| crystal | space group | case | measured | theory | remark | result |
|---|---|---|---|---|---|---|
| Ge3Si3N8 | P-6 | C substituting for N (next to 3 Si), 12.5% C | - | GGA-PBE | doubtful | calculated largest eigenvalue gap in the neighborhood of the Fermi level 1.296 eV |
| Li2MnN2 | P-3m1 | C substituting for N, 6.25% C | - | r2SCAN+rVV10 | - | calculated largest eigenvalue gap in the neighborhood of the Fermi level 0.613 eV; calculated gap between the highest occupied and lowest unoccupied levels 0.171 eV |
| CsSbS₂ | P2₁/c, monoclinic | - | - | PBE+D3(BJ) | - | calculated largest eigenvalue gap in the neighborhood of the Fermi level 1.686 eV; calculated gap between the highest occupied and lowest unoccupied levels 1.686 eV |
| ordered Mg₀.₂₅Zn₀.₇₅O | P3m1, trigonal | - | Mg0.25Zn0.75O (alloy, P63mc): band gap 3.83 eV (film, optical absorption) | HSE06@PBE | - | calculated largest eigenvalue gap in the neighborhood of the Fermi level 3.013 eV; calculated gap between the highest occupied and lowest unoccupied levels 3.013 eV |
| half-Heusler TiPtSn | F-43m | Sc substituting for Ti, 1 in 8 | - | GGA-PBEsol | - | calculated largest eigenvalue gap in the neighborhood of the Fermi level 0.697 eV; calculated gap between the highest occupied and lowest unoccupied levels 0.000 eV |
| HfSnS2Se2 | P3m1 | Ga substituting for Sn, 1 in 4 | - | HSE06 | doubtful | calculated largest eigenvalue gap in the neighborhood of the Fermi level 0.912 eV; net magnetic moment of the simulation cell (spin only) 0.000 μ_B; largest on-site spin moment 0.000 μ_B |
| ordered BiSbS₀.₅Te₂.₅ | Pm, monoclinic | Br incorporated on the S sublattice, 1 in 4 | - | r2SCAN+D3(BJ)-ATM | - | calculated largest eigenvalue gap in the neighborhood of the Fermi level 0.623 eV; calculated gap between the highest occupied and lowest unoccupied levels 0.000 eV |
| W4Se7Te | Pm | - | - | GGA-PBE | - | calculated largest eigenvalue gap in the neighborhood of the Fermi level 0.943 eV; calculated gap between the highest occupied and lowest unoccupied levels 0.943 eV |
| ordered ZnS₀.₅Se₀.₅ | R3m, rhombohedral | neutral S-on-Se antisite, 28-atom cell | - | WC | - | calculated largest eigenvalue gap in the neighborhood of the Fermi level 1.445 eV; calculated gap between the highest occupied and lowest unoccupied levels 1.445 eV |
| ordered ZnS₀.₂₅Se₀.₂₅Te₀.₅ | Amm2, orthorhombic | neutral Te vacancy defect, 32-atom cell | - | GGA-PBE | - | calculated largest eigenvalue gap in the neighborhood of the Fermi level 1.063 eV; calculated gap between the highest occupied and lowest unoccupied levels 1.063 eV |
| InGa₂Al₃N₆ | P1, triclinic | - | - | HSE06 | - | calculated largest eigenvalue gap in the neighborhood of the Fermi level 3.268 eV; calculated gap between the highest occupied and lowest unoccupied levels 3.268 eV |
| pyrite-type zinc diselenide | - | Sb incorporated on the Se sublattice, 1 in 16 | - | MS2 | - | calculated largest eigenvalue gap in the neighborhood of the Fermi level 0.665 eV; calculated gap between the highest occupied and lowest unoccupied levels 0.000 eV |
| ordered Cd₀.₂₅Zn₀.₇₅S₀.₂₅Se₀.₇₅ | R3m, rhombohedral | - | - | HSE06@PBE | - | calculated largest eigenvalue gap in the neighborhood of the Fermi level 2.348 eV; calculated gap between the highest occupied and lowest unoccupied levels 2.348 eV |
| RhAlO3 | P63/mmc | N substituting for O (4-fold site), 16.7% N | - | LAK | - | calculated largest eigenvalue gap in the neighborhood of the Fermi level 1.871 eV; calculated gap between the highest occupied and lowest unoccupied levels 0.000 eV |
| MgZn₂Se₃ | P3m1, trigonal | Cd incorporated on the Zn sublattice (site 2 of 2), 1 in 8 | - | GLLB-SC | - | calculated largest eigenvalue gap in the neighborhood of the Fermi level 2.625 eV; calculated gap between the highest occupied and lowest unoccupied levels 2.625 eV |
| GeAsSe | - | neutral Se-on-Ge antisite (site 1 of 2) in a sheet, 24-atom cell | - | GGA-PBEsol | - | calculated largest eigenvalue gap in the neighborhood of the Fermi level 0.793 eV; calculated gap between the highest occupied and lowest unoccupied levels 0.793 eV |
| nickel orthotellurate (Ni₃TeO₆) | R3, rhombohedral | Ga incorporated on the Ni sublattice (site 3 of 3), 1 in 12 | undoped Ni3TeO6 (R3): band gap 2.6 eV (single crystal, optical transmittance) | r2SCAN+rVV10 | doubtful: the moment doesn't fit the electron count, so bands are partly filled on this k-mesh | calculated largest eigenvalue gap in the neighborhood of the Fermi level 0.665 eV; calculated gap between the highest occupied and lowest unoccupied levels 0.000 eV |
| β-GaAlO₃ | - | neutral Al-on-Ga antisite, 30-atom cell | GaAlO3 (alloy, R-3c): band gap 6.45 eV (film, XPS energy-loss onset) | HSE06@PBE | - | calculated largest eigenvalue gap in the neighborhood of the Fermi level 5.245 eV; calculated gap between the highest occupied and lowest unoccupied levels 5.245 eV |
| Bi2O2Se | I4/mmm | neutral O vacancy, 25-atom cell | - | PBEsol+D3 | - | calculated largest eigenvalue gap in the neighborhood of the Fermi level 0.562 eV; calculated gap between the highest occupied and lowest unoccupied levels 0.562 eV |
| zinc metasilicate (ZnSiO₃) | R32, rhombohedral | Ga incorporated on the Si sublattice, 1 in 8 | - | GGA-PBE | - | calculated largest eigenvalue gap in the neighborhood of the Fermi level 2.824 eV; calculated gap between the highest occupied and lowest unoccupied levels 0.000 eV |
| WMoO6 | P21/m | - | - | B3LYP | - | calculated largest eigenvalue gap in the neighborhood of the Fermi level 2.638 eV; calculated gap between the highest occupied and lowest unoccupied levels 2.638 eV |
| BaThBr₆ | Pmma, orthorhombic | neutral Ba self-interstitial, 32-atom cell | - | PBE0 | doubtful: the k-mesh, or the interpolation on it, may be too coarse | calculated largest eigenvalue gap in the neighborhood of the Fermi level 3.293 eV; calculated gap between the highest occupied and lowest unoccupied levels 1.776 eV |
| Sc2InN3 | P-3m1 | Ti substituting for Sc (site 1 of 2), 1 in 12 | - | GGA-PBEsol | - | calculated largest eigenvalue gap in the neighborhood of the Fermi level 0.333 eV; calculated gap between the highest occupied and lowest unoccupied levels 0.000 eV |
| ordered AlP₀.₅As₀.₅ | Pm, monoclinic | S incorporated on the P sublattice (site 1 of 3), 16.7% S | - | revPBE | - | calculated largest eigenvalue gap in the neighborhood of the Fermi level 1.228 eV; calculated gap between the highest occupied and lowest unoccupied levels 0.000 eV |
| ordered Hf₀.₂₅Zr₀.₇₅O₂ | I4̄2m, tetragonal | Y incorporated on the Zr sublattice (site 1 of 2), 1 in 6 | - | GGA-PBEsol | - | calculated largest eigenvalue gap in the neighborhood of the Fermi level 4.050 eV; calculated gap between the highest occupied and lowest unoccupied levels 0.000 eV |
| ordered WS₀.₅Se₁.₅ | P3̄m1, trigonal | P incorporated on the S sublattice, 16.7% P | - | GGA-PBE | - | calculated largest eigenvalue gap in the neighborhood of the Fermi level 0.213 eV; calculated gap between the highest occupied and lowest unoccupied levels 0.000 eV |
| Ga3Al2P3As2 | Cm | - | - | r2SCAN+rVV10 | - | calculated largest eigenvalue gap in the neighborhood of the Fermi level 1.727 eV; calculated gap between the highest occupied and lowest unoccupied levels 1.727 eV |
| theta-Al2O3 | C2/m | neutral Al vacancy (4-fold site), 30-atom cell | undoped Al2O3 (θ, C2/m): band gap 7.4 eV | GGA-PBEsol | - | calculated largest eigenvalue gap in the neighborhood of the Fermi level 4.374 eV; calculated gap between the highest occupied and lowest unoccupied levels 0.122 eV |
| MgZn7S6Se2 | P3m1 | - | - | HSE06 | - | calculated largest eigenvalue gap in the neighborhood of the Fermi level 2.763 eV; calculated gap between the highest occupied and lowest unoccupied levels 2.763 eV |
| Mg₂ZnO₃ | P3̄m1, trigonal | - | - | PBEsol0 | - | calculated largest eigenvalue gap in the neighborhood of the Fermi level 5.311 eV; calculated gap between the highest occupied and lowest unoccupied levels 5.311 eV |
| ordered In₀.₂Ga₀.₄Al₀.₄As | R3m, rhombohedral | Ge incorporated on the As sublattice (next to 4 Al), 6.67% Ge | - | GGA-PBEsol | - | calculated largest eigenvalue gap in the neighborhood of the Fermi level 0.296 eV; calculated gap between the highest occupied and lowest unoccupied levels 0.000 eV |
| HfSnSi₂O₈ | Cmm2, orthorhombic | - | - | GGA-PBE | - | calculated largest eigenvalue gap in the neighborhood of the Fermi level 2.436 eV; calculated gap between the highest occupied and lowest unoccupied levels 2.436 eV |